First-principles data

TiN, +2% biaxial strain in the (111) plane, other dimensions held by DFT-LDA -> theoretical bandgap energy 0.0 eV [experiment: unstrained TiN (rock-salt (B1), Fm-3m): band gap 0 eV (a metal, no gap)]
GaB4As3PSb (P1, no. 1), -1.6% uniaxial strain along [100] by HSE06 hybrid DFT -> theoretical bandgap energy 1.5 eV
ReB2 (P63/mmc, no. 194) by LDA (VWN) -> theoretical bandgap energy 0.0 eV
AgBS2 (C2/c, no. 15), -2% biaxial strain in the (001) plane by HSE06+D3 -> theoretical bandgap energy 2.7 eV
ZnGa2In (Pmmm, no. 47) by HSE12 -> theoretical bandgap energy 0.0 eV
CuPtCo (Imm2, no. 44) by PBEsol+DMFT -> theoretical bandgap energy 0.0 eV
PtRuW2 (Pmmm, no. 47) by optB88-vdW -> theoretical bandgap energy 0.0 eV
ZrSi2C3 (Imm2, no. 44) by HSE06 hybrid DFT -> theoretical bandgap energy 1.1 eV
GeSn2Se2Te (P3m1, no. 156) by r2SCAN meta-GGA -> theoretical bandgap energy 0.5 eV
CdK2Br2Cl2 (C2/m, no. 12) by DFT-LDA -> theoretical bandgap energy 2.9 eV
BiRb2CsF6 (R3, no. 146), -0.5% biaxial strain in the (0001) plane by HSE06 hybrid DFT -> theoretical bandgap energy 6.2 eV
In2AuSrGe (I4mm, no. 107), -0.5% uniaxial strain along [110] by DFT (PBEsol) -> theoretical bandgap energy 0.0 eV
AgBSe2 (Cc, no. 9), at 4 GPa by r²SCAN0 -> theoretical bandgap energy 2.2 eV
hexagonal Sb2Te, +0.75% biaxial strain in the (10-10) plane by HSE06+D3(BJ) -> theoretical bandgap energy 0.0 eV
ZrPdGa (P-6m2), on the lattice of NbPdGa by r2SCAN meta-GGA -> theoretical bandgap energy 0.0 eV
BaTe (P63/mmc, no. 194), at 1.5 GPa by HSE06 hybrid DFT -> theoretical bandgap energy 2.4 eV
PtRu (P4/mmm, no. 123), +2.25% shear strain between [100] and [001] by vdW-DF-cx -> theoretical bandgap energy 0.0 eV
ZnCdSSe (Pmm2, no. 25), +1.2% biaxial strain in the (001) plane by optPBE-vdW -> theoretical bandgap energy 0.8 eV [experiment: Cd0.5Zn0.5S0.5Se0.5 (wurtzite, P63mc): band gap 2.43 eV (film, 300 K, optical transmission)]
Zr2Cu4Se3S3 (Cm, no. 8), -4.5% biaxial strain in the (001) plane by HSE06 hybrid DFT -> theoretical bandgap energy 0.9 eV
PdLiCsO2 (C2/m, no. 12) by HISS -> theoretical bandgap energy 3.0 eV
BiO2 (C2/c, no. 15) by r²SCAN+SOC -> theoretical bandgap energy 1.6 eV [experiment: optical gap 2.0 eV (at an unstated temperature)]
ZnSe, +4.5% uniaxial strain along [110], other dimensions held by PBEsol+SOC -> theoretical bandgap energy 0.8 eV [experiment: unstrained ZnSe (zincblende, F-43m): band gap 2.7 eV (298 K)]
HgCd3S3Te (Cm, no. 8) by HSE06 hybrid DFT -> theoretical bandgap energy 0.9 eV
NbLi3O4 (I4/mmm, no. 139), at 1.5 GPa by HISS+SOC -> theoretical bandgap energy 3.3 eV